Computed values

According to MACE-MPA-0 (machine-learned potential), In6Al2Sb5As3 (C2) has a cell volume per atom of 31.9 Å3/atom.
At the PET-OMat-S (machine-learned potential) level, Cd2SeS (P-4m2, no. 115) shows a cell volume per atom of 28.0 Å3/atom.
According to MACE-MPA-0 (machine-learned potential), Ga_Al in In2AlSb3 (I-4m2, no. 119) (1 in every 5 substituted) has a substitution energy E_sub of -0.01 eV.
At the HSE06 hybrid DFT level, Fe_Ni in ilmenite NiTiO3 (R-3, no. 148) (12.5% Fe doping) (remark: not the ground state; doubtful) shows a computed widest DOS gap near the Fermi level EF of 1.922 eV.
At the DFT (PBE) level, Cu_Pt (next to 5 In and 3 Mg) in MgPt2In3 (R3m, no. 160) (1 in every 8 substituted) (remark: doubtful) shows a substitution energy E_sub of 1.58 eV.
At the DFT (PBE) level, Zn3CdO4 (Pm-3m, no. 221) (remark: doubtful: the cell and its end members may not have kept one structure) shows a mixing energy relative to CdO and ZnO in the Fm-3m structure of 84.98 meV atom⁻¹.
At the DFT (PBE) level, V_Hf[0] in zinc-blende HfC (32-site supercell, μ_Hf at the Hf-rich limit) (remark: doubtful: it includes the strain energy of another functional's geometry) shows an E_f of 8.17 eV.
At the HSE06@PBE level, Ga2AlP2As (Cm, no. 8) shows a computed widest DOS gap near the Fermi level EF of 2.233 eV and a computed HOMO-LUMO energy gap ΔEHL of 2.233 eV.
According to DFT-LDA, the (010) face of ScInN2 (C2/m, no. 12) (t_film = 4.9 Å) (remark: doubtful: it includes the strain energy of another functional's geometry) has a surface formation energy of 2.56 J m-2.
At the DFT (PBEsol) level, the (010) face of Al4P2AsSb (Cm, no. 8) (t_film = 10.1 Å) shows an electron affinity χ of 4.61 eV.
According to RPBE, a (110) film of CoFe (about 8 Å thick, with Al for the outermost Fe) has a work function φ of 4.44 eV.
Experimentally, bulk As2Se3 (P21/c) has a band gap of 1.85 eV. At the PBE+D3(BJ) level, a two-dimensional structure of As2Se3 (P21/c, no. 14) (1L) shows a computed VBM–CBM gap of 1.43 eV.
At the DFT (PBEsol) level, Cd_Ga in Sc2InGaN4 (P21/m, no. 11) (1 in every 4 substituted) shows a substitution energy E_sub of 2.48 eV.
According to DFT-LDA, InAlCTe (R3m, no. 160) has a hole effective mass mh* harmonically averaged over directions of 0.209 m₀.
At the DFT (PBE) level, ZrSi3O8 (P2/m, no. 10) shows an enthalpy of formation of -2.60 eV/atom.
At the DFT (PBEsol) level, the (11-20) face of Cd2Zn3S4Se (R3m, no. 160) (t_film = 7.9 Å) shows an electron affinity χ of 4.07 eV.
At the DFT-LDA level, KSbO3 (R-3) shows an enthalpy of formation of -1.71 eV/atom.
At the r2SCAN meta-GGA level, the (010) face of PtPdSi2 (Pmn21, no. 31) (t_film = 11.1 Å) shows a computed VBM–CBM gap of 0.00 eV.
At the DFT (PBEsol) level, Zr_Ti (site 3 of 3) in Ti3Ta3Al2C4 (P3m1, no. 156) (1 in every 12 substituted) shows a substitution energy E_sub of 0.31 eV.
According to r2SCAN meta-GGA, In_Sn (next to 6 S) in TiSn3S7Se (Cm, no. 8) (1 in every 6 substituted) has a substitution energy E_sub of 0.42 eV.
According to DFT (PBEsol), the (100) surface of Y3Ru (Pnma) (10.8 Å film) has a surface formation energy of 1.17 J m-2.
As measured, Al0.5In0.5P (alloy, F-43m) has a smallest direct gap of 2.69 eV (film, 5 K). At the DFT (PBE) level, CuPt-ordered InAlP2 (R3m) shows a computed widest DOS gap near the Fermi level EF of 1.404 eV and a computed HOMO-LUMO energy gap ΔEHL of 1.404 eV.
In experiments on SnO2 (P42/mnm), the electron affinity is 5 eV. At the HSE06@PBE level, the (0001) face of SnO2 (P3221, no. 154) (t_film = 10.6 Å) shows an electron affinity χ of 5.58 eV.
According to PBEsol+D3(BJ), SnGe (P3m1, no. 156) has a N(E) within ~0.2 eV of EF of 0.132 states/eV per atom.
According to HSE06@PBE, a two-dimensional structure of W2MoS3Se3 (Cm, no. 8) (layer count 2) (remark: doubtful) has an electron affinity χ of 3.82 eV.
According to PET-OMAD-S+D3(BJ) (machine-learned potential), a two-dimensional structure of Bi2Sb2S3Te3 (Cm, no. 8) (1L) has an enthalpy of formation of -0.16 eV/atom.
At the DFT-LDA level, the (0001) surface of TaSi (P63/mmc) (19.7 Å film) shows a surface formation energy of 1.55 J m-2.
At the DFT (PBE) level, Ga_Sn (site 2 of 2) in Sn3GeO8 (Immm, no. 71) (1 in every 6 substituted) (remark: doubtful) shows a total spin magnetic moment of the cell of 0.167 Bohr magnetons and a largest local magnetic moment (spin contribution) of 0.022 Bohr magnetons.
At the DFT (PBE) level, the (010) face of Cd2ZnSeTe2 (Imm2, no. 44) (t_film = 10.9 Å) (remark: doubtful: it includes the strain energy of another functional's geometry) shows a surface formation energy of 0.29 J m-2.
According to DFT (PBE), a (11-20) film of CoPd (about 8 Å thick, with Fe for the outermost Pd) has a N(E) within ~0.2 eV of EF of 1.063 states/eV per atom, an electron spin polarization in an energy window around EF of -72.03 % and a largest local magnetic moment (spin contribution) of 2.963 Bohr magnetons.
At the DFT (PBE) level, the (11-20) surface of VWCN (R3m) (4.5 Å film) (remark: doubtful: it includes the strain energy of another functional's geometry) shows a surface formation energy of 2.40 J m-2.
At the DFT (PBEsol) level, Sb_Te (site 2 of 2) in Pb4SeTe3 (P4/mmm, no. 123) (8.33% Sb doping) (remark: doubtful) shows a total spin magnetic moment of the cell of 0.451 Bohr magnetons and a largest local magnetic moment (spin contribution) of 0.049 Bohr magnetons.